Simulation summary

compound & space group & case & theory & remark & result & expt. \\
\hline
PtZr$_{2}$S$_{6}$ & #164 & - & LDA & - & theoretical direct gap E$_{g}$,dir 1.164 eV & - \\
Cs$_{2}$TeBr$_{3}$Cl$_{3}$ & #8 & - & PBEsol+D3(BJ) & doubtful & m$_{e}$* 0.38 mₑ & - \\
FeV$_{3}$O$_{6}$ & #146 & - & HSE06 & - & magnetic moment 1.1 Bohr magnetons per atom & - \\
IrTi$_{3}$ & #63 & - & r2SCAN & - & theoretical bandgap 0.0 eV & IrTi3 (A15, Pm-3n): band gap 0 eV (a metal, no gap) \\
AcLaLi$_{4}$K$_{2}$As$_{4}$ & #12 & - & r2SCAN & - & cell length a 19.08 Å; unit-cell parameter b 4.491 Å; unit-cell parameter c 7.785 Å; mass density 4.207 g/cm3; mean nearest-neighbour distance 2.822 Å; β (conventional cell) 114.1 ° & - \\
Au$_{4}$RbKCs$_{2}$Se$_{4}$ & #44 & ε_[100] = +2%, uniaxial & PBEsol & - & ΔE vs. the undeformed cell 1.395 meV atom⁻¹; uniaxial stress σ (positive in tension) 0.649 GPa & - \\
SnGe5 & Imm2 & +4.5% biaxial strain in the (010) plane, other dimensions held & PET-MAD-S 1.6 (machine-learned potential) & - & ΔE vs. the undeformed cell 38.01 meV atom⁻¹; average in-plane stress (σ$_{xx}$ + σ$_{yy}$)/2 (tensile > 0) 5.047 GPa & - \\
RuIrLa$_{4}$Ca$_{4}$ & #139 & biaxial ε$_{∥}$ = -0.5%, (001) plane & mBEEF & - & theoretical bandgap 0.0 eV & - \\
Ni$_{2}$ScGe$_{2}$ & #139 & - & LDA & doubtful: it includes the strain energy of another functional's geometry & formation enthalpy -0.6 eV atom⁻¹ & - \\
Ce$_{3}$LiNa$_{2}$S$_{6}$ & #12 & - & r2SCAN & - & volume per atom 24 Å³/atom & - \\
Ti$_{3}$HfN$_{4}$ & #221 & - & PBEsol+DMFT & - & highest long-lived on-site d-electron moment in the paramagnetic (PM) phase 0.126 μ_B; highest instantaneous on-site magnetic moment of the d electrons 1.442 μ_B; mass enhancement m*/m 1.205 & - \\
CuZnHgBSe4 & I-4 & - & MACE-MPA-0 (machine-learned potential) & - & volume per atom 22 Å³/atom & - \\
palladium ditelluride (PdTe$_{2}$) & #164 & ε_[11-20] = -1%, uniaxial & rev-vdW-DF2 & - & D(E) averaged from about 0.2 eV below to about 0.2 eV above E$_{F}$ 0.514 states/eV per atom; average Fermi velocity 6.291 10⁵ m/s; ΔE vs. the undeformed cell 0.601 meV atom⁻¹; uniaxial stress σ (positive in tension) -0.746 GPa & - \\
γ-germanium nitride & #227 & - & HSE06 & - & theoretical bandgap 3.5 eV & - \\
indium germanate (In$_{2}$Ge$_{2}$O$_{7}$) & #12 & under an applied pressure of 12 GPa & PBEsol & - & volume per atom 12 Å³/atom & In2Ge2O7 (C2/m) at ambient pressure: volume 12.54 Å³/atom (diffraction) \\
AlGa$_{2}$BN$_{4}$ & #160 & - & r2SCAN+SOC & - & formation enthalpy -0.8 eV atom⁻¹ & - \\
PdZr$_{3}$ & #223 & - & mBEEF & - & formation enthalpy -0.4 eV atom⁻¹ & - \\
ZnSbS$_{3}$ & #12 & - & r2SCAN+rVV10+SOC & - & formation enthalpy -0.4 eV atom⁻¹ & - \\
LuOF & P21/c & - & WC & doubtful: it includes the strain energy of another functional's geometry & formation enthalpy -4.0 eV atom⁻¹ & - \\
CdBa$_{2}$B$_{2}$O$_{6}$ & #12 & ε_[010] = +3%, uniaxial & AM05 & - & theoretical direct gap E$_{g}$,dir 3.308 eV & - \\
Mo$_{2}$TiTa & #65 & - & PET-OMat-S (machine-learned potential) & without LO-TO splitting & highest phonon wavenumber at q = 0 (without LO–TO splitting) 220 cm^-1 & - \\
silicon diselenide (SiSe$_{2}$) & #122 & - & PET-OMAD-S (machine-learned potential) & - & c$_{44}$ 25.23 GPa; max. Γ phonon freq. (computed cell) 440.8 cm^-1; Poisson's ratio (Voigt–Reuss–Hill average) 0.209; longitudinal wave velocity of the polycrystalline aggregate 3.172 km s⁻¹; S-wave velocity of the polycrystalline material 1.923 km s⁻¹; Debye temperature from elastic wave velocities 215.3 K & - \\
BiCoTe & #31 & - & PET-OMat-S (machine-learned potential) & - & formation enthalpy -0.1 eV atom⁻¹ & - \\
magnesium indium selenide (MgIn$_{2}$Se$_{4}$) & #111 & - & PBEsol & - & theoretical bandgap 1.1 eV & - \\